Simulation summary

tetragonal ordered SnS0.5Te0.5 (No. 123) | DFT (PBE) (remark: without LO-TO splitting) | top zone-centre optical mode 96 cm^-1
rhombohedral CaCNSb (No. 160), at 0.5 GPa | DFT (PBEsol) (remark: without LO-TO splitting) | top zone-centre optical mode 1738 cm^-1
rock-salt ScN (No. 225) | optB86b-vdW (remark: without LO-TO splitting) | top zone-centre optical mode 304 cm^-1 [measured: ScN (Fm-3m): highest zone-centre phonon = 340.7 cm⁻¹ (film, spectroscopic ellipsometry)]
cubic ZrPtSi (No. 216), -1.5% biaxial strain in the (001) plane | DFT-LDA (remark: without LO-TO splitting) | top zone-centre optical mode 285 cm^-1
orthorhombic ordered In0.25Sc0.75N (No. 25) | r2SCAN+D3(BJ)-ATM (remark: without LO-TO splitting) | top zone-centre optical mode 616 cm^-1
rhombohedral CdCl2 (No. 166), +1.5% shear strain between [0001] and [1-100] | PBE+D3(BJ) (remark: without LO-TO splitting) | top zone-centre optical mode 224 cm^-1
hcp Cd (P63/mmc) | DFT (PBEsol) (remark: without LO-TO splitting) | top zone-centre optical mode 104 cm^-1
monoclinic Y2Sc2AlInSb6 (No. 10) | MACE-MPA-0 (machine-learned potential) (remark: without LO-TO splitting) | top zone-centre optical mode 183 cm^-1
orthorhombic Ti2TaCu6Pt3 (No. 25) | PET-OMat-S (machine-learned potential) (remark: without LO-TO splitting) | top zone-centre optical mode 244 cm^-1
cubic Al2Ti (No. 225) | PET-OMat-S (machine-learned potential) (remark: without LO-TO splitting) | top zone-centre optical mode 324 cm^-1
t-HfO2, +2% biaxial strain in the (001) plane | DFT (PBE) (remark: without LO-TO splitting) | top zone-centre optical mode 623 cm^-1 [measured: unstrained HfO2 (monoclinic, P21/c): highest zone-centre phonon = 774 cm⁻¹ (highest Raman-active mode, Raman spectroscopy)]
B2 W0.5Mo0.5, +1.5% biaxial strain in the (001) plane | EAM (force field) (remark: without LO-TO splitting) | top zone-centre optical mode 190 cm^-1
orthorhombic GaB2N3 (No. 44), +1.6% biaxial strain in the (001) plane, other dimensions held | DFT (PBEsol) (remark: without LO-TO splitting) | top zone-centre optical mode 918 cm^-1
ZrPt6Si6 (P6/mmm) | MACE-MPA-0 (machine-learned potential) (remark: without LO-TO splitting) | top zone-centre optical mode 400 cm^-1
orthorhombic TiGeO4 (No. 65), on the lattice of SiGeO4 | DFT (PBEsol) (remark: without LO-TO splitting) | top zone-centre optical mode 988 cm^-1
rhombohedral ordered In0.5Ga0.5N (No. 160) | MACE-MPA-0 (machine-learned potential) (remark: without LO-TO splitting) | top zone-centre optical mode 636 cm^-1
NbW (Cmmm), at 12 GPa | PET-OMat-S (machine-learned potential) (remark: without LO-TO splitting) | top zone-centre optical mode 246 cm^-1
trigonal Hg3S2Se (No. 156) | Stillinger-Weber (force field) (remark: without LO-TO splitting) | top zone-centre optical mode 343 cm^-1
orthorhombic CuIn5S4Se4 (No. 35) | PET-OMat-S+D3(BJ) (machine-learned potential) (remark: without LO-TO splitting) | top zone-centre optical mode 335 cm^-1
tetragonal ZrCd2 (No. 139), -3% biaxial strain in the (001) plane | DFT (PBE) (remark: without LO-TO splitting) | top zone-centre optical mode 155 cm^-1
monoclinic CoPdNi2Ge4 (No. 6) | PET-OMat-S (machine-learned potential) (remark: without LO-TO splitting) | top zone-centre optical mode 272 cm^-1
hexagonal HfSiO4 (No. 187) | DFT (r2SCAN) (remark: without LO-TO splitting) | top zone-centre optical mode 1197 cm^-1 [measured: HfSiO4 (I41/amd): highest zone-centre phonon = 1022 cm⁻¹ (powder, Raman spectroscopy)]
trigonal CuAlTe2 (No. 156), at 6 GPa | DFT (PBEsol) (remark: doubtful; without LO-TO splitting) | top zone-centre optical mode 375 cm^-1
rhombohedral ordered CdS0.5Se0.5 (No. 160), +1% biaxial strain in the (0001) plane | DFT (PBEsol) (remark: without LO-TO splitting) | top zone-centre optical mode 261 cm^-1